Calculated properties

Experiment gives MgO (Fm-3m) at ambient pressure a band gap of 8.0 eV (probably optical gap). wurtzite MgO (P = 6 GPa) was studied in PW91, where its calculated band gap equals 3.56 eV.
cubic CsSnBr3 was studied in vdW-DF-cx, where its calculated band gap equals 0.52 eV.
Within DFT (PBE), trigonal Mn3PtNi2Sb3 [P3m1, no. 156] is found to have a calculated band gap of 0.00 eV.
Within RPBE, Mg2SnGeO6 [R3] is found to have a calculated band gap of 3.02 eV.
Within DFT (LDA), hexagonal InVP2Br2 [P-6m2, no. 187] (uniaxial [1-100] strain of -2%) is found to have a calculated band gap of 0.00 eV.
triclinic Zr7P4O8 [P-1, no. 2] (uniaxial [010] strain of +1.5%) was studied in HSE06@PBE, where its calculated band gap equals 1.39 eV.
Within DFT (PBE), rhombohedral Ti2NbTa2C5 [R3m, no. 160] (biaxially strained by -1.5% in the (0001) plane, cell otherwise fixed) is found to have a calculated band gap of 0.00 eV.
orthorhombic In3SbBi2 [Pmm2, no. 25] (-2% (001) biaxial strain) was studied in DFT (PBEsol), where its calculated band gap equals 0.00 eV.
Within HSE06@PBE, MoSeTe [P63mc] (+1.5% biaxial strain in the (0001) plane, other dimensions held) is found to have a calculated band gap of 1.03 eV.
Within DFT (PBEsol), orthorhombic MnFeCoNi [Pmm2, no. 25] (uniaxial [100] strain of +0.8%) is found to have a calculated band gap of 0.00 eV.
Within DFT (PBE), Al3BN4 [Pm] (at 4 GPa) is found to have a calculated band gap of 4.31 eV.
When Si3N4 (amorphous) is measured, the band gap is 5.0 eV (stoichiometric). beta-Si3N4 (starting from the P63 structure) was studied in HSE06@PBE, where its calculated band gap equals 5.71 eV.
In experiments on unstrained FeAl (Pm-3m), the band gap is 0 eV (metallic, no gap). Within DFT (PBEsol), B2 FeAl (uniaxial [001] strain of -1%) is found to have a calculated band gap of 0.00 eV.
Measurements on Cs2TeCl6 (Fm-3m) find an optical gap of 3.15 eV (powder, 300 K, UV-vis absorption). Within HSE06@PBE, vacancy-ordered double perovskite Cs2TeCl6 [Fm-3m, no. 225] is found to have a calculated band gap of 3.46 eV.
tetragonal PbTiO3 [P4mm] (-1.5% uniaxial strain along [100]) was studied in WC, where its calculated band gap equals 1.89 eV.
Within PBE+D4, trigonal Ga2AlAs3 [P3m1, no. 156] (-2.4% (10-10) biaxial strain) is found to have a calculated band gap of 0.83 eV.
Within DFT (PBE), InAlSe3 [C2/m] (+4.5% uniaxial strain along [100], other dimensions held) is found to have a calculated band gap of 0.00 eV.
Within DFT (r2SCAN), Nb4Zr2C3 [C2/m] (on the lattice of Nb4V2C3) is found to have a calculated band gap of 0.00 eV.
In experiments on InTe (I4/mcm), the band gap is 0.22 eV (polycrystal, optical absorption). Within HSE06@PBE, InTe [C2/m] (remark: doubtful: the step to a band edge, which was taken from another method's bands, may not hold here) is found to have a calculated band gap of 0.47 eV.
trigonal InGa2P3 [P3m1, no. 156] (-1.2% (11-20) biaxial strain) was studied in DFT (PBE), where its calculated band gap equals 0.83 eV.
Within AM05, monoclinic Co3NiSb3As5 [Pm, no. 6] is found to have a calculated band gap of 0.00 eV.
Sc2Ru2GeSi [Pmn21] (on the lattice of Y2Ru2GeSi) was studied in DFT (PBE), where its calculated band gap equals 0.00 eV.
Within hybrid DFT (HSE06), tetragonal Ba2SnTiO6 [P4/mmm, no. 123] (-2% (001) biaxial strain) is found to have a calculated band gap of 3.24 eV.
Within vdW-DF-C09, trigonal Zr2WMoS8 [P3m1, no. 156] (P = 3 GPa) is found to have a calculated band gap of 0.00 eV.
Within DFT (LDA), In3GaSe4 [P3m1] (+1.5% uniaxial strain along [1-100]) (remark: doubtful: the gap is so narrow that the bands may be crossed or inverted) is found to have a calculated band gap of 0.04 eV.
Within PBE+D3(BJ), monoclinic LuTaCl8 [P2, no. 3] is found to have a calculated band gap of 1.91 eV.
Within DFT (r2SCAN), rhombohedral InGa2AlO6 [R3, no. 146] (R3-type order, 54% pairs of dissimilar atoms) is found to have a calculated band gap of 3.36 eV.
Within rev-vdW-DF2, Ta5NbN6 [Pmm2] is found to have a calculated band gap of 0.00 eV.
Experimentally, HfO2 (phase not stated) has a band gap of 5.5 eV (bulk). Within DFT (PBE), HfO2 [P42/nmc] is found to have a calculated band gap of 4.82 eV.
Within DFT (r2SCAN), Mo5S4Se6 [P-3m1] (on the lattice of Sn5S4Se6) is found to have a calculated band gap of 0.00 eV.
Within DFT (PBE), tetragonal MnFe2Pt3 [P4/mmm, no. 123] is found to have a calculated band gap of 0.00 eV.
Cu2Zn [I4/mmm] (on the lattice of Ag2Zn) was studied in DFT (r2SCAN), where its calculated band gap equals 0.00 eV.